Computed values

cubic ErPbZn (F-43m), ε_biax = -1.5% in the (001) plane / SevenNet-l3i5 (machine-learned potential) (remark: not the ground state) / V/N 24.0 Å^3/atom
monoclinic ordered Si0.5Ge0.5 (Pm), ε_biax = -1% in the (001) plane / Tersoff (force field) / V/N 20.9 Å^3/atom
TiWCN (P3m1) / PBE / V/N 10.4 Å^3/atom
rhombohedral ordered Ta0.2Nb0.8P (R-3m) / PBE / V/N 16.3 Å^3/atom
tetragonal La2O6W (I-42m), ε_biax = -1% in the (001) plane / CHGNet 0.3.0 (machine-learned potential) / V/N 16.8 Å^3/atom [expt.: unstrained La2O6W (Pmn21): volume = 15.04 Å³/atom (298 K, diffraction)]
Li2O (Fm-3m), +2.4% biaxial strain in the (110) plane / WC / V/N 8.7 Å^3/atom [expt.: unstrained Li2O (Fm-3m): volume = 8.19 Å³/atom (diffraction)]
trigonal Au5O6Pb2 (P-31m) / SevenNet-0 (machine-learned potential) / V/N 16.5 Å^3/atom
cubic LaNaO6RuTa (F-43m) / CHGNet 0.3.0 (machine-learned potential) / V/N 12.7 Å^3/atom
tetragonal Al3Ir2Rh (P4/mmm) / PBEsol / V/N 13.3 Å^3/atom
ZnSO4 (Pnma), -1.6% uniaxial strain along [010] / PET-OMAD-S+D3(BJ) (machine-learned potential) / V/N 11.1 Å^3/atom [expt.: unstrained ZnSO4 (Pnma): volume = 11.55 Å³/atom (diffraction)]
tetragonal ordered InP0.8As0.2 (I-4m2), ε_biax = -0.75% in the (001) plane / PET-MAD-S 1.6+D3(BJ) (machine-learned potential) / V/N 25.7 Å^3/atom
cubic AlCu (Pm-3m) / PET-MAD-S 1.6 (machine-learned potential) / V/N 12.9 Å^3/atom [expt.: AlCu (C2/m): volume = 14.03 Å³/atom (diffraction)]
rhombohedral BiKO2 (R-3m) / PET-OMat-S (machine-learned potential) / V/N 18.0 Å^3/atom [expt.: BiKO2 (C2/c): volume = 18.92 Å³/atom (diffraction)]
kesterite copper zinc tin selenide (I-4) / LDA / V/N 22.1 Å^3/atom [expt.: Cu2ZnSnSe4 (I-42m): volume = 22.93 Å³/atom (diffraction)]
PtNiCu6 (P4/mmm), +4.5% biaxial strain in the (001) plane / PBEsol / V/N 11.7 Å^3/atom
ScAlN2 (P4/mmm), +1.6% biaxial strain in the (110) plane / MACE-MPA-0 (machine-learned potential) / V/N 10.4 Å^3/atom
tetragonal GeP4Si2Sn (I-4) / PBEsol / V/N 19.4 Å^3/atom
B1 silver monochloride, uniaxial strain ε = +1.6% along [001] / MACE-MPA-0 (machine-learned potential) / V/N 22.3 Å^3/atom [expt.: unstrained AgCl (Fm-3m): volume = 21.33 Å³/atom (diffraction)]
tetragonal BiNbO4 (bismuth orthoniobate) (P-4m2) / MACE-MPA-0 (machine-learned potential) / V/N 12.6 Å^3/atom [expt.: BiNbO4 (P-1): volume = 13.55 Å³/atom (diffraction)]
tetragonal FeMnNi6 (P4/mmm), ε_biax = -1.2% in the (001) plane / MEAM (force field) / V/N 11.2 Å^3/atom
hexagonal AlBN2 (P-6m2) / LDA / V/N 11.8 Å^3/atom
orthorhombic AuIn3Ni2 (Cccm), under 5 GPa pressure / SevenNet-l3i5 (machine-learned potential) / V/N 18.6 Å^3/atom
CaLi2 (I4/mmm) / PBEsol (remark: doubtful) / V/N 27.3 Å^3/atom [expt.: CaLi2 (Fd-3m): volume = 28.94 Å³/atom (diffraction)]
Sc2InAl3Cd3O12 (Cm) / r²SCAN / V/N 12.0 Å^3/atom